Computed values

Cd2Pb2SSe3 in #156 was studied in LDA, where its volume equals 30.3 Å³/atom. Within HISS, the Ni-Sn compound NiSn2 in #225 is found to have a volume of 19.5 Å³/atom. Within LDA, the Hg-Zn-Pb-Bi compound HgZnPb2Bi4 in #82 is found to have a volume of 35.5 Å³/atom. Within r2SCAN, the cesium hafnium fluoride Cs2HfF6 in #225 is found to have a volume of 21.5 Å³/atom. As measured, Cs2HfF6 (P-3m1) has a volume of 19.65 Å³/atom (diffraction). the Ag-In compound AgIn2 in #129 was studied in PBEsol, where its volume equals 22.1 Å³/atom. Measurements on AgIn2 (I4/mcm) find a volume of 22.17 Å³/atom (diffraction). the strontium silicide SrSi2 in #194 was studied in r2SCAN, where its volume equals 23.2 Å³/atom. In experiments on SrSi2 (P4132), the volume is 23.26 Å³/atom (diffraction). the Hf-Pd-In compound Hf4PdIn in #10 was studied in HSE06, where its volume equals 21.0 Å³/atom. Within LDA, the Pt-Cu-Zn compound Pt2CuZn in #123 is found to have a volume of 13.3 Å³/atom. Within MS-B86bl, NNi2OZr6 in #12 is found to have a volume of 16.1 Å³/atom. LiRhSe2 in R-3m was studied in LDA, where its volume equals 17.4 Å³/atom. Within WC, Bi2BrLaO4 in #123 (uniaxial strain ε = +1.6% along [100]) is found to have a volume of 18.4 Å³/atom. Within MACE-MPA-0 (machine-learned potential), the Zr-Ir-Ni-Zn compound Zr3IrNi2Zn3 in #189 is found to have a volume of 16.4 Å³/atom. ordered CdS0.2Te0.8 in #82 was studied in PBEsol, where its volume equals 32.0 Å³/atom. Within HSE06, the Mn-Pt compound Mn2Pt3 in #139 (remark: not the ground state) is found to have a volume of 15.3 Å³/atom. Within r2SCAN, the In-Zr compound InZr3 in #139 is found to have a volume of 22.5 Å³/atom. When InZr3 (Pm-3m) is measured, the volume is 22.18 Å³/atom (diffraction). the cesium potassium sodium telluride CsKNa2Te2 in #99 was studied in PBEsol, where its volume equals 36.9 Å³/atom.